Calculated properties

PW91 run on Fe3TlS3 (#176) finished: theoretical band gap = 0.0 eV
PBEsol run on cubic zirconium oxide (remark: without LO-TO splitting) finished: highest zone-center phonon = 566 cm-1 [experimental value: ZrO2 (monoclinic, P21/c): highest zone-centre phonon 753 cm⁻¹ (powder, Raman spectroscopy)]
PET-OMat-S (machine-learned potential) run on ordered Si0.5Ge2.5Sb4 (#6) finished: volume = 32 Å³/atom
PET-OMat-S (machine-learned potential) run on Ag3Ni3Sn2 (#25) finished: bulk modulus = 110 GPa
PBE run on Nd2PdO4 (I4/mmm), on the lattice of Nd2CuO4 finished: largest spin moment on one atom = 2.874 μB
PBE run on CoAl2B6 (R-3m) (remark: not the ground state) finished: magnetic moment = 0.2 μB/atom
PBE run on wurtzite indium(III) arsenide (#186) finished: volume = 30 Å³/atom [experimental value: InAs (F-43m): volume 27.79 Å³/atom (diffraction)]
MS2 run on Sn2GePb (#156) (remark: doubtful: it includes the strain energy of another functional's geometry) finished: formation energy = 0.2 eV/atom
r²SCAN run on SnO (stannous oxide), two-dimensional crystal, +3% uniaxial strain along a shortest lattice vector (remark: doubtful) finished: electron effective mass = 1.02 m_e
HSE06@PBE run on Sr2HfZrO6 (P4/mbm) finished: theoretical band gap = 5.6 eV
SevenNet-l3i5 (machine-learned potential) run on ScPb2SbO6 (#225), -1% biaxial strain in the (111) plane (remark: doubtful: the cells may differ in a second way, such as a distortion that only some of them made, so their differences needn't come from the stated change) finished: energy relative to the unstrained cell = 1.738 meV/atom, mean in-plane stress, positive in tension = -2.530 GPa
PBE run on WTe2 (tungsten telluride), two-dimensional crystal finished: mean in-plane Young's modulus of the sheet = 86.04 N/m
optB88-vdW run on InSc5N5Sb (#156) finished: volume = 17 Å³/atom
PBE run on ordered MgTe0.25Se0.75 (#160), -2% biaxial strain in the (0001) plane finished: lattice constant a = 4.240 Å, lattice constant c = 43.13 Å, density = 3.426 g/cm³, mean distance to the nearest neighbour = 2.609 Å, shortest distance from Se to its first shell of neighbours = 2.590 Å, longest distance from Se to its first shell of neighbours = 2.598 Å
PBE run on TiMoS2Se2 (#156) (remark: doubtful) finished: density of states within about 0.2 eV of the Fermi level = 0.214 states/eV per atom
SevenNet-0 (machine-learned potential) run on Pr2O3 (praseodymium sesquioxide) (#164), -0.5% uniaxial strain along [0001] finished: energy relative to the unstrained cell = 0.100 meV/atom, uniaxial stress, positive in tension = -0.427 GPa